A freestanding sheet of CdBiO2Cl was studied in DFT (PBEsol), where its computed band gap equals 3.20 eV. Within rSCAN, PtSn4 in Ccce, No. 68 ((001)-plane biaxial strain: -3.6%) is found to have a computed band gap of 0.00 eV. Experimentally, unstrained PtSn4 (orthorhombic PtSn4 type, Ccce) has a band gap of 0 eV (metallic, no gap). Li2PBiO6 in R3 was studied in DFT (PBE), where its computed band gap equals 1.57 eV. Within DFT-LDA, 1T-PtTe2 ((10-10)-plane biaxial strain: +2%) is found to have a computed band gap of 0.00 eV. Experiment gives PtTe2 (1T monolayer, P-3m1) a band gap of 0.51 eV (monolayer, film, scanning tunneling spectroscopy). ordered WS0.75Se1.25 in P3m1, No. 156 ((0001)-plane biaxial strain: +2%) was studied in HSE06@PBE, where its computed band gap equals 0.75 eV. Within HSE06@PBE, WO3 in P-421m is found to have a computed band gap of 2.77 eV. Measurements on WO3 (P21/c) find a band gap of 2.7 eV (n-type). ZrTi2Nb2N5 in R3m, No. 160 (-3.6% [0001] uniaxial strain, lateral dimensions fixed) was studied in r2SCAN meta-GGA, where its computed band gap equals 0.00 eV. ordered Sc0.75Al0.25N in C2/m, No. 12 was studied in r2SCAN meta-GGA, where its computed band gap equals 0.72 eV. Within HSE06@PBE, Mg2GeSiN4 in Pc, No. 7 is found to have a computed band gap of 4.58 eV. Within DFT-LDA, AlB5N6 in P-62m, No. 189 is found to have a computed band gap of 3.72 eV. Within PW91, Zr2Si in I4/mcm (+4.5% biaxial strain in the (001) plane) is found to have a computed band gap of 0.00 eV. In the lab, unstrained Zr2Si (tetragonal, I4/mcm) shows a band gap of 0 eV (metallic, no gap). Within HSE06 hybrid DFT, elpasolite Cs2NaScCl6 is found to have a computed band gap of 5.65 eV. SnSe2 in P6222 was studied in GLLB-SC, where its computed band gap equals 0.72 eV. Experiment gives SnSe2 (P-3m1) a band gap of 1.02 eV. Within DFT (PBE), Ta2NbCrN4 in P3m1, No. 156 ((0001)-plane biaxial strain: +2.4%) (remark: doubtful) is found to have a computed band gap of 0.00 eV. Within revPBE, HfSn2S3Se3 in P3m1 (on the lattice of TiSn2S3Se3) is found to have a computed band gap of 0.48 eV. Within PBEsol+D3, CdHgSTe in R3m, No. 160 (+0.75% [1-100]/[0001] shear strain) is found to have a computed band gap of 0.00 eV. V2O5 in Pmmn, No. 59 (+2% [100] uniaxial strain, lateral dimensions fixed) was studied in r2SCAN meta-GGA, where its computed band gap equals 1.57 eV. As measured, unstrained V2O5 (Pmmn) has a band gap of 2.1 eV. Within r2SCAN meta-GGA, HfZr3S8 in C222 is found to have a computed band gap of 0.70 eV. Within PW91, cubic SrTiO3 in Pm-3m (-1.6% biaxial strain in the (001) plane) is found to have a computed band gap of 1.81 eV. In the lab, unstrained SrTiO3 (perovskite, Pm-3m) shows a band gap of 3.1 eV (indirect). Within DFT (PBEsol), MnS in P6_3/mmc, No. 194 (fixed MnSe cell) is found to have a computed band gap of 0.00 eV. wurtzite AlSb in P63mc was studied in HSE03, where its computed band gap equals 1.42 eV. Experiment gives AlSb (phase not stated) a band gap of 1.6 eV (indirect, conduction minimum near X). CsAuCuCl3 in Ama2, No. 40 (+1.6% uniaxial strain parallel to [100]) was studied in HSE06+D3(BJ)-ATM, where its computed band gap equals 2.43 eV. Within optB86b-vdW, Ta2W3C2N3 in Pm, No. 6 is found to have a computed band gap of 0.00 eV. Within DFT-LDA, AuPdIn in P6_3/mmc, No. 194 is found to have a computed band gap of 0.00 eV. Within DFT (PBEsol), CuPt-ordered In0.5Ga0.5As ((0001)-plane biaxial strain: +1.5%) (remark: doubtful: the gap is so narrow that the bands may be crossed or inverted) is found to have a computed band gap of 0.03 eV. As measured, unstrained In0.5Ga0.5As (alloy, F-43m) has a band gap of 0.81 eV. Within RPBE, C15 MgCu2 (external pressure of 5 GPa) is found to have a computed band gap of 0.00 eV. Experimentally, MgCu2 (Fd-3m) at ambient pressure has a band gap of 0 eV (metallic, no gap). Within DFT (PBE), CoNiC2 in P4/mmm, No. 123 (fixed CoNiB2 cell) is found to have a computed band gap of 0.00 eV. CoWP in Pnma (+3.6% shear strain between [010] and [001]) was studied in DFT-LDA, where its computed band gap equals 0.00 eV. Within PBE0, ordered Sn0.25Si0.25Ge0.5 in Cm, No. 8 ((001)-plane biaxial strain: -1%) is found to have a computed band gap of 1.25 eV. Within r2SCAN+D3(BJ), Cd2SnZnO4 in Pm, No. 6 ((001)-plane biaxial strain: -1.2%) is found to have a computed band gap of 0.37 eV. Within DFT (PBEsol), LaScAl2O6 in Imm2, No. 44 is found to have a computed band gap of 3.70 eV. In2AlAs3 in P3m1 was studied in GW (G0W0@PBE), where its computed band gap equals 0.66 eV.